PBEsol predicts that SrPbTi2O6 in I-42m, No. 121 has a calculated minimum direct band gap of 1.977 eV.
LDA predicts that rock-salt AgCl in Fm-3m has a direction-averaged optical dielectric constant of 5.866, a mean long-wavelength refractive index of 2.422 and a ne − no of 0.000. As measured, AgCl (Fm-3m) has an electronic permittivity of 3.9 and a refractive index of 2.096 (chlorargyrite, at 486 nm).
PET-OMat-S (machine-learned potential) gives TiTaAl2 in P2/m, No. 10 (remark: without LO-TO splitting) a top zone-centre optical mode of 320 1/cm.
r2SCAN predicts that PbSc2ZrO6 in R32, No. 155 has a calculated minimum direct band gap of 2.800 eV.
HSEsol gives a sheet of GeSb2Se4 (+1% uniaxial strain in its plane, at right angles to a shortest lattice vector) (remark: doubtful: the step to a band edge, which was taken from another method's bands, may not hold here) a calculated bandgap energy of 0.4 eV.
r2SCAN gives TiSiO4 in C2, No. 5 (remark: doubtful) a mh* (harmonic average over directions) of 1.691 mₑ.
r2SCAN predicts that SiGe in P63/mmc (remark: without LO-TO splitting) has a top zone-centre optical mode of 266 1/cm. Experimentally, Si0.5Ge0.5 (diamond-type random alloy, Fd-3m) has a highest zone-centre phonon of 490 cm⁻¹ (film, 300 K, Raman scattering).
PET-OMAD-S+D3(BJ) (machine-learned potential) gives In2GaAlN4 in Pm (+5.4% shear strain between [001] and [010]) a strain-induced change in total energy of 7.543 meV atom⁻¹ and a σ_shear of 3.548 GPa.
PET-OMat-S (machine-learned potential) gives HfTi3AlN3 in P-6m2 (+1% uniaxial strain along [11-20]) a strain-induced change in total energy of 1.112 meV atom⁻¹ and a uniaxial stress (+ tensile, − compressive) of 2.919 GPa.
vdW-DF predicts that ScAlGa2N4 in R3m, No. 160 has a cell volume per atom of 10 Å3/atom.
PBEsol gives In3NPAs in P3m1, No. 156 a crystallographic density Dx of 5.660 g cm⁻³, an average nearest-neighbour interatomic distance of 2.375 Å, a lattice parameter along the a axis of 3.977 Å, a unit cell dimension c of 9.946 Å and a mean distance between the In site and its first-shell neighbors of 2.450 Å.
PBEsol gives CoNi in R-3m a formation energy from the elements of 0.0 eV/atom.
revPBE predicts that Ba2LaFe3O9 in P-3m1, No. 164 has a density of electronic states g(E) within roughly 0.4 eV on either side of the Fermi level of 0.292 states/eV per atom, a spin polarization ratio near the Fermi energy of -39.14 % and a largest atomic spin magnetic moment of 2.853 μ_B.
PBE predicts that Ce2Pt2CdPb in Cm, No. 8 ((001) in-plane biaxial strain of +3%) has a cell volume per atom of 26 Å3/atom.
PBEsol gives Cu2InGaO4 in C2/m, No. 12 (pressurized to 7.5 GPa) an electron band mass of 0.48 mₑ.
r2SCAN gives CrRuCuGa in P4mm (at 12 GPa) a magnetic moment of 0.0 μ_B/atom.
SevenNet-0+D3(BJ) (machine-learned potential) gives LaYAl2O6 in I-42m, No. 121 a cell volume per atom of 11 Å3/atom.
PBEsol predicts that vacancy-ordered double perovskite K2TiCl6 in Fm-3m, No. 225 (+0.8% axial strain in the [110] direction) (remark: doubtful) has a mh* (harmonic average over directions) of 1.375 mₑ.
PBEsol predicts that MgGeN2 in P3m1 has a Hill shear modulus of 71.84 GPa, a Young's modulus (Voigt–Reuss–Hill average) of 183.9 GPa, a second-order elastic constant C11 of 251.4 GPa, a second-order elastic constant C12 of 97.85 GPa and a second-order elastic constant C13 of 68.17 GPa.
PBE predicts that Fe2Co4InSi in R-3m, No. 166 has a density of electronic states g(E) within roughly 0.2 eV on either side of the Fermi level of 0.417 states/eV per atom, a spin polarization ratio near the Fermi energy of -13.87 % and a largest atomic spin magnetic moment of 2.962 μ_B.
PBE gives NiPdGe2Co4O8 in C2/m, No. 12 a cell volume per atom of 10 Å3/atom.
rigid-ion Morse (force field) gives SrCaSn2O6 in I-42m, No. 121 a lowest optical phonon frequency at Γ (imaginary shown as negative) of -96.76 1/cm.
r2SCAN gives CoNiAu2Sn4 in P2/m, No. 10 ((100) in-plane biaxial strain of +2%) a density of electronic states g(E) within roughly 0.2 eV on either side of the Fermi level of 0.472 states/eV per atom, a strain-induced change in total energy of 8.748 meV atom⁻¹ and a mean in-plane normal stress in the tension-positive convention of 3.630 GPa.
PBE0 gives ordered Sn0.25Ge0.75Te in Cm, No. 8 a calculated minimum direct band gap of 1.437 eV.